First-principles data

* HfZrSe4, sheet: DFT-PBEsol hole effective mass mh* harmonically averaged over directions 0.161 m_0
* LiMg2Pt (space group Fm-3m): DFT-PBEsol incompressibility 76 GPa
* α-quartz SiO2 (space group P3_221, no. 154): DFT (LDA) (remark: without LO-TO splitting) maximum zone-center phonon frequency (no LO-TO splitting) 1146 1/cm [measured: highest zone-centre phonon = 1157 cm⁻¹ (1.5 K, infrared reflectivity fit)]
* ReTiS3Se (space group P3m1, no. 156): DFT (LDA) largest atomic spin magnetic moment 0.001 μ_B
* Ga4In4SSe7 (space group P3m1, no. 156): PBE+D3(BJ) heat of formation -0.53 eV per atom
* Ga5As2Sb3 (space group R3m, no. 160), under biaxial strain of -1% in the (0001) plane: DFT (LDA) calculated E_gap 0.00 eV
* Zr2Si4C5Ge (space group P3m1, no. 156): rev-vdW-DF2 calculated density 4.483 g cm⁻³, average distance from each atom to its closest neighbor 1.995 angstrom, lattice parameter a 3.166 angstrom, unit-cell parameter c 18.24 angstrom, Zr-site bond distance averaged over the first neighbor shell 2.151 angstrom
* KBBF (Be2KBO3F2) (space group R32, no. 155): DFT (LDA) electron effective mass 0.59 m_0
* zinc mercury selenide Zn3HgSe4 (space group Pm, no. 6), under biaxial strain of -0.5% in the (010) plane: DFT-PBEsol maximum distance from Se to its first-shell neighbors 2.622 angstrom, lattice strain Δd/d0 of the (010) planes 0.484 %
* potassium thallium scandium bromide K2TlScBr6 (space group Fm-3m, no. 225), at 2 GPa: DFT-PBE hole effective mass mh* harmonically averaged over directions 0.494 m_0
* MgZn3O4 (space group P3m1): AM05 (remark: doubtful: it includes the strain energy of another functional's geometry) heat of formation -1.71 eV per atom
* TiSiO4 (space group P2, no. 3), under uniaxial strain of -3.6% in the [010] direction: DFT-r2SCAN (remark: doubtful) hole effective mass mh* harmonically averaged over directions 2.240 m_0